First-principles data

Within PET-OMat-S (machine-learned potential), In3Cu4Ni4Au (P3m1) (at 3 GPa) is found to have a volume of 13.9 Å³/atom.
ordered Hg0.25Zn0.75S0.25Se0.75 (Cm) (-1.2% equibiaxial strain in (001)) was studied in DFT (r2SCAN), where its volume equals 23.2 Å³/atom.
MgGeIn2O5 (P3m1) was studied in hybrid DFT (HSE06) (remark: doubtful: it includes the strain energy of another functional's geometry), where its formation energy equals -1.48 eV/atom.
AlLu4Mg3 (P4/mmm) (-1.2% equibiaxial strain in (001)) was studied in DFT (PBEsol), where its volume equals 23.7 Å³/atom.
O3-ScNaO2 was studied in TPSS, where its median energy of the optical transitions equals 8.140 eV.
Se (C2/c) (-0.5% equibiaxial strain in (001)) was studied in HSE06+D3(BJ), where its calculated band gap equals 1.75 eV. Experiment gives unstrained Se (hexagonal selenium, P3121) a band gap of 1.8 eV (quoted experimental value).
C16H2Br2F10N4 (P-1) (at 6 GPa) was studied in vdW-DF2, where its volume equals 10.4 Å³/atom. In the lab, C16H2Br2F10N4 (P-1) at ambient pressure shows a volume of 12.45 Å³/atom (100 K, diffraction).
Ni2LaS4 (I41/a) (ferromagnetic order) was studied in DFT (r2SCAN), where its volume equals 19.4 Å³/atom.
Sr2OTe (P4/nmm) (at 8 GPa) was studied in GW (G0W0 from PBEsol), where its calculated smallest direct gap equals 2.755 eV and its median energy of the optical transitions equals 7.185 eV.
NbAlO4 (P21212) (-1% equibiaxial strain in (100)) was studied in DFT (PBEsol), where its static dielectric constant equals 45.9. Experimentally, unstrained NbAlO4 (C2/m) has a static permittivity of 12 (ceramic, microwave frequency).
GaNi2Mo (P4/mmm) was studied in MACE-MPA-0 (machine-learned potential), where its elastic constant C44 equals 119.8 GPa, its Poisson's ratio (Hill average) equals 0.345, its longitudinal speed of sound in a polycrystal equals 5.765 km/s, its transverse speed of sound in a polycrystal equals 2.806 km/s and its elastic Debye temperature equals 402.0 K.
Within SevenNet-0 (machine-learned potential), InCs2F5 (P4/mmm) (+1.5% equibiaxial strain in (001)) is found to have an energy relative to the unstrained cell of 0.995 meV/atom and a mean in-plane stress, positive in tension of 0.417 GPa.
CoC4N2H4Br2 (Cmmm) was studied in r2SCAN+rVV10, where its magnetic moment equals 0.08 μB/atom.
Within vdW-DF3-opt2, TiS (P-6m2) (at 4 GPa) is found to have a density of states within about 0.2 eV of the Fermi level of 0.181 states/eV per atom and a mean Fermi velocity of 2.247 10⁵ m/s.
Ga2B2N3As (P3m1) was studied in vdW-DF-cx, where its density of states within about 0.2 eV of the Fermi level equals 0.219 states/eV per atom.
ordered CaCuAs0.5Sb0.5 (Pmmn) was studied in PET-OMAD-S (machine-learned potential), where its energy relative to the P-6m2 order equals -10.12 meV/atom.